NiAs-type scandium monotelluride in P6_3/mmc, no. 194, started as NiAs type; PBEsol; lattice constant a 4.024 Å; lattice constant c 6.966 Å; density 5.867 g/cm³; mean distance to the nearest neighbour 2.903 Å; shortest distance from Sc to another atom 2.903 Å [measured: a = 4.12, c = 6.748 Å (NiAs type), density = 5.65 g/cm³ (hexagonal, 298 K)]
cadmium sulfide (CdS) in P-6m2, no. 187; PBE+D3(BJ)+SOC; computed band gap 0.00 eV [measured: CdS (greenockite, P63mc): band gap = 2.4 eV]
cubic strontium stannate in Pm-3m, no. 221; PBE; shear modulus (Hill average) 87.69 GPa; Young's modulus (Hill average) 218.1 GPa; elastic constant C11 275.1 GPa; elastic constant C12 75.06 GPa; elastic constant C44 80.31 GPa
ordered GaSe0.875S0.125 in P3m1, no. 156, -3.6% biaxial strain in the (0001) plane, other dimensions held; PBE+D3; computed smallest direct gap 1.668 eV
TaW2Mo2 in C2/m, no. 12, -0.8% biaxial strain in the (001) plane; r2SCAN; volume 16.1 Å³ per atom
D022 tantalum trialuminide; BLYP; volume 16.5 Å³ per atom [measured: volume = 15.75 Å³/atom (293 K, diffraction)]
epsilon-Cu3Sn in Pmmn, no. 59, -1% uniaxial strain along [001]; PBE+D3(BJ); density of states within about 0.2 eV of the Fermi level 0.265 states/eV per atom
ZrSi2O6 in C222; SevenNet-0 (machine-learned potential); volume 17.7 Å³ per atom
half-Heusler yttrium platinum bismuthide; PBEsol; shear modulus (Hill average) 45.73 GPa; Young's modulus (Hill average) 118.8 GPa; elastic constant C11 159.6 GPa; elastic constant C12 68.42 GPa; elastic constant C44 45.83 GPa; Poisson's ratio (Hill average) 0.299
LiZrNbAg in Pmm2, -1% biaxial strain in the (100) plane; PBE; density of states within about 0.2 eV of the Fermi level 0.933 states/eV per atom; mean in-plane stress, positive in tension -1.522 GPa
Pb2TiSnO6 in Pmm2; PBEsol; mean electron effective mass 0.59 electron masses
CdHg3S2Se2 in P3m1; HSE06; computed smallest direct gap 0.237 eV
MgBe2As2 in P-3m1, no. 164; PBEsol+D3; shear modulus (Hill average) 41.68 GPa; Young's modulus (Hill average) 104.1 GPa; elastic constant C11 146.6 GPa; elastic constant C12 40.12 GPa; elastic constant C13 24.14 GPa
ScPdZn in Cmcm, no. 63; PBE; density of states within about 0.2 eV of the Fermi level 0.598 states/eV per atom
SmAgGa3 in I-4m2, no. 119; r2SCAN; volume 20.1 Å³ per atom
ordered Ca0.5Ba0.5ZrO3 in Amm2, no. 38; rigid-ion Morse (force field); lowest optical phonon at the zone centre (negative if imaginary) 38.06 cm⁻¹